Computed values

Crystal, Symmetry, Case, Functional, Remark, Result, experiment
ruthenium nickel germanide RuNi3Ge2, "P4mm, no. 99", -, mBEEF, doubtful: it includes the strain energy of another functional's geometry, formation energy -0.27 eV/atom, -
AlB3As2P2, "Fmm2, no. 42", -, QSGW, -, calculated band gap 1.47 eV, -
GeSiC2, P-4m2, +2.4% biaxial strain in the (001) plane, r2SCAN+D3(BJ), -, "energy relative to the unstrained cell 15.94 meV/atom; mean in-plane stress, positive in tension 9.391 GPa", -
cubic antiperovskite Ca3GeO, Pm-3m, -0.75% uniaxial strain along [001], SCAN0, -, calculated band gap 1.29 eV, "unstrained Ca3GeO (Imma): band gap 0.8 eV (powder, diffuse reflectance)"
intermetallic Ta2Nb2Mo3Pt, "Pmmm, no. 47", -, SCAN+rVV10, -, volume 16.3 Å³/atom, -
TiNbSi2As2, P4mm, -, PBEsol, without LO-TO splitting, highest zone-center phonon frequency 425 cm-1, -
intermetallic Ca3Mg, "Pm-3m, no. 221", -, PET-OMat-S (machine-learned potential), without LO-TO splitting, highest zone-center phonon frequency 189 cm-1, -
intermetallic Ti8Mg3Cd, "C2/m, no. 12", -, PBEsol, "doubtful: the average over energy may be far from the value at the Fermi level itself, and can even change the other way", density of states within about 0.4 eV of the Fermi level 0.749 states/eV per atom, -
lead zirconium oxide PbZrO3, "P21/m, no. 11", -, LDA, -, volume 13.3 Å³/atom, "PbZrO3 (Pbam): volume 14.27 Å³/atom (100 K, diffraction)"
AlSiSe, "R-3m, no. 166", with the lattice vectors of AlSiS, r2SCAN+rVV10, -, mean distance to the nearest neighbour 2.369 Å; mean distance from the Se site to its 3 nearest neighbours 2.415 Å, -
B2NP, "R3m, no. 160", +1.5% (10-10) biaxial strain, GW (G₀W₀@HSE06), -, calculated band gap 1.21 eV, -
W5Mo, P4/mmm, on the lattice of Nb5Mo, r2SCAN, -, "resistivity times mean free path, ρλ (along c) 10.17 10⁻¹⁶ Ω m²", -
Nb3Ru, Pm-3n, -, r2SCAN, -, electron-phonon coupling constant λ 0.547; electrons' mean free path at 300 K 4.067 nm, -
RbK2F3, Immm, -, LDA, -, volume 19.2 Å³/atom, -
intermetallic YPt2Ag, "I4/mmm, no. 139", -, PET-OMAD-S (machine-learned potential), -, lowest optical phonon at the zone centre (negative if imaginary) 105.5 cm⁻¹, -
iridium boride IrB, "P-6m2, no. 187", -, r2SCAN, without LO-TO splitting, highest zone-center phonon frequency 555 cm-1, -
NbBSe, "R-3m, no. 166", -, v2-sregTM, -, density of states within about 0.2 eV of the Fermi level 0.226 states/eV per atom, -
intermetallic AgCuSn4, "P4/mmm, no. 123", -, r2SCAN, -, density 7.496 g/cm³; mean distance to the nearest neighbour 2.820 Å; lattice constant a 4.639 Å; lattice constant c 6.651 Å; mean distance from the Sn site to its 9 nearest neighbours 3.076 Å, -
intermetallic HfGaAl, "P-6m2, no. 187", -, MS1, -, density of states within about 0.2 eV of the Fermi level 0.440 states/eV per atom; mean Fermi velocity 6.178 10⁵ m/s, -
Lu3Bi2SbO6, "C2/m, no. 12", -, optB86b-vdW, doubtful: it includes the strain energy of another functional's geometry, formation energy -2.56 eV/atom, -
lead tin cadmium selenide Pb2SnCdSe4, "Pm, no. 6", with the lattice vectors of Pb2SnZnSe4, rMGGAC, -, calculated band gap 1.27 eV, -
hafnium molybdenum germanide HfMoGe, "Pnma, no. 62", +1% (010) biaxial strain, SOGGA, -, volume 16.8 Å³/atom, -
NaPSe2, "R3m, no. 160", -, LDA, -, calculated smallest direct gap 0.910 eV, -
Ba3Mg3AsN2H3, R3, -, HISS, -, bulk modulus 45 GPa, -
intermetallic Mn2Co3Al, "Cmmm, no. 65", +2.25% (100) biaxial strain, MACE-MPA-0 (machine-learned potential), -, volume 12.2 Å³/atom, -
Ag2GeS3, "Cc, no. 9", -1% (010) biaxial strain, PBEsol, -, volume 21.3 Å³/atom, unstrained Ag2GeS3 (Cmc21): volume 22.06 Å³/atom (diffraction)
Nb2O5, C2/m, +1% uniaxial strain along [001], MS-B86bl, doubtful: it relaxed to a cell whose proportions differ from the given one's by over 8%, "energy relative to the unstrained cell -0.051 meV/atom; uniaxial stress, positive in tension 0.136 GPa", -
intermetallic TaPt, "Pmma, no. 51", -, PBEsol, without LO-TO splitting, highest zone-center phonon frequency 181 cm-1, -
intermetallic Y3Zr, "Pm-3m, no. 221", -, PBEsol, -, volume 28.0 Å³/atom, -
Rb2KInI4, P2/m, -, HSE06, -, volume 48.1 Å³/atom, -
W2SnS4Se2, P3m1, -, rVV10, -, volume 21.1 Å³/atom, -
tin germanide SnGe4, "R3m, no. 160", external pressure of 6 GPa, PBEsol, -, lowest optical phonon at the zone centre (negative if imaginary) 29.80 cm⁻¹, -